Formula, Space group, Functional, Result, measured
monoclinic AgIn5Te8, C2, HSE06 hybrid DFT, calculated least direct gap 0.90 eV; calculated band gap with spin-orbit coupling 0.71 eV; calculated least direct gap with spin-orbit coupling 0.71 eV, "AgIn5Te8 (alloy, I-42m): band gap 0.99 eV (UV-vis absorption)"
Y4GeSb2Se, P2/m, r2SCAN+rVV10, wavelength (dip in reflectance) 440 nm; reflectance (dip in reflectance) 34 %, -
Ca2AgBiS4, Fmm2, r2SCAN meta-GGA, electron density of states mass 0.45 m_e; effective density of conduction states at 300 K 7.5e+18 per cm³; distance to the next conduction band 0.09 eV; hole mass 0.66 m_e; hole density of states mass 1.8 m_e; effective density of valence states at 300 K 5.9e+19 per cm³, -
Na3Pr2HoSe6, C2/m, r2SCAN+rVV10 shifted to the HSE06 gap, refractive index at 589 nm (perpendicular to the ab plane) 2.44; refractive index at 589 nm (along b) 2.62; refractive index at 589 nm (along a) 2.62, -
Zr2TiIn2, C2/m, r2SCAN meta-GGA, energy of formation -0.28 eV per atom, -
ZrZnSi, P-6m2, r2SCAN meta-GGA, unscreened plasma energy of free electrons 2.47 eV; least unscreened plasma energy over polarisations 2.37 eV; lowest plasmon 16.69 eV; sunlight absorbed by an opaque piece 47 %; daylight through a 10 nm film 23 %; width of hyperbolic range 0.00 eV, -
monoclinic C18H8Cl4O2, C2/c, r2SCAN+rVV10, hole mass (at 13° from a) 1.9 m_e; hole mass (along b) 6.4 m_e; hole mass (at 13° from the normal to the ab plane) 7.6 m_e, -
La4AsSe3, Cmmm, r2SCAN+rVV10, reflectance (450 nm) 20 %; reflectance (550 nm) 16 %; reflectance (633 nm) 9 %; reflectance (650 nm) 9 %, -
monoclinic BaIn3Bi4, C2/m, r2SCAN+rVV10, resistivity times mean free path along worst axis 32.1 ×10⁻¹⁶ Ω m², -
rhombohedral RaAl2O(BO3)2, R32, r2SCAN meta-GGA, mean electron mass 0.51 electron masses, -
rhombohedral Ni2FeTaO6, R3, r2SCAN+U, "sizes of spin moments (with spin-orbit coupling, Ni) 1.67 μB; sizes of spin moments (with spin-orbit coupling, Fe) 3.93 μB", -
tetragonal manganese dioxide (MnO2), P42/m, r2SCAN+U, largest spin moment within a sphere 2.70 μB; mean spin splitting in the top 1 eV of filled states 0.035 eV; mean spin splitting in the bottom 1 eV of empty states 0.024 eV; best other order less best altermagnet 3.5 meV per magnetic atom, "MnO2 (rutile, P42/mnm): ordered moment 2.34 μB (for Mn, neutron scattering)"
trigonal Y3Ga5HfO14, P321, r2SCAN shifted to the HSE06 gap, onset of direct absorption at 1 per μm 5.57 eV; calculated onset above band gap 0.07 eV; onset of direct absorption at 10 per μm 6.34 eV; direct absorption at 589 nm 0.00 per μm; efficiency of an ideal solar cell 0.5 μm thick by direct absorption 0.0 %, -
monoclinic RbSrTaO4, P21/m, r2SCAN with spin–orbit coupling, valence spin splitting 0.00 meV; valence spin splitting coefficient α 0.00 eV Å; conduction spin splitting 0.00 meV; conduction spin splitting coefficient α 0.00 eV Å, -
LaMgRhIn3, Pmma, r2SCAN meta-GGA, nearest neighbours (Mg–Rh) 2.60 Å; nearest neighbours (Rh–In) 2.81 Å; nearest neighbours (La–Rh) 2.96 Å, -
orthorhombic AgCuGe2Te4, Fmm2, r2SCAN+rVV10, interband ε2 (3 eV) 11; interband ε2 (5 eV) 9.6, -